Computed values

r²SCAN+SOC predicts that PbSnZnSe3 (I4mm) has an electronic DOS in a window of about ±0.2 eV centered on the Fermi energy of 0.099 states/eV per atom.
DFT (PBEsol) gives Pb3Mg2S4Se (R3m) a cell volume per atom of 22.9 Å^3/atom.
rev-vdW-DF2 predicts that TiMnTe4 (C2/m) ((100) in-plane biaxial strain of -0.8%) has a net magnetization of 0.44 μ_B/atom.
N12 predicts that K2Ru4As3P (Amm2) has a cell volume per atom of 20.8 Å^3/atom.
r²SCAN+rVV10 predicts that HfZrSnS6 (R-3) has a density of 4.676 g/cm3, an average nearest-neighbour interatomic distance of 2.562 Å, an a-axis length of 6.340 Å, a lattice parameter c of 35.55 Å and a mean distance d_avg of the 6 nearest atoms from the Zr site of 2.571 Å.
r2SCAN meta-GGA predicts that Y3MnAl3Si2 (P-62m) has a cell volume per atom of 19.3 Å^3/atom.
MACE-MPA-0 (machine-learned potential) gives Cd3Mg3SSe5 (Cm) a Hill shear modulus of 15.63 GPa, a VRH Young's modulus of 41.90 GPa, a polycrystalline Poisson's ratio ν (Hill average) of 0.340, a polycrystalline longitudinal sound velocity of 3.955 km s⁻¹, a polycrystalline transverse sound velocity of 1.945 km s⁻¹ and a ΘD (elastic) of 214.1 K.
r2SCAN meta-GGA predicts that LiMgLa2Rh2Si4 (C222) has an a-axis length of 5.950 Å, a b of 10.39 Å, a lattice parameter c of 5.955 Å, a density of 5.659 g/cm3 and an average nearest-neighbour interatomic distance of 2.618 Å.
HSE06 hybrid DFT gives magnesium aluminum oxide spinel (Fd-3m) (-1.5% uniaxial strain parallel to [111]) a theoretical Eg^dir of 7.207 eV, a median energy of optical excitations of 15.19 eV, an elastic strain energy of 2.580 meV/atom and a uniaxial stress (tension positive) of -5.585 GPa.
HSE06 hybrid DFT predicts that LiICl2 (P6_3/mmc) has a density of 3.085 g/cm3, an average nearest-neighbour interatomic distance of 2.582 Å, an a-axis length of 4.090 Å, a lattice parameter c of 15.22 Å and a mean distance d_avg of the 6 nearest atoms from the Li site of 2.673 Å.
DFT (PBEsol) gives Cs2TlGaCl6 (P4/mmm) an E_f of -1.38 eV atom⁻¹.
rev-vdW-DF2 gives lead sulphide (P6_3mc) ((0001) in-plane biaxial strain of -1%) (remark: doubtful: the gap is so narrow that the bands may be inverted) a me* of 0.14 mₑ. Experimentally, PbS (Fm-3m) has an electron mass of 0.16 m_e (300 K, n-type, 1-17e17 cm-3, apparent Faraday mass assuming spherical energy surfaces, Faraday rotation).
PET-OMat-S (machine-learned potential) predicts that NiPtCuAl3 (Pmm2) (remark: without LO-TO splitting) has a highest Γ-point phonon frequency of 382 cm^-1.
MACE-MPA-0 (machine-learned potential) predicts that Ba2TlNbO6 (R-3) has an E_f of -2.46 eV atom⁻¹.
DFT-LDA predicts that rutile tungsten(IV) oxide has a cell volume per atom of 10.8 Å^3/atom. Experiment gives WO2 (P21/c) a volume of 11.09 Å³/atom (diffraction).
r²SCAN+rVV10 predicts that SnSSe (P6_3mc) has a C13 of 12.29 GPa, a C33 of 29.14 GPa, a C44 of 10.60 GPa and a polycrystalline Poisson's ratio ν (Hill average) of 0.235.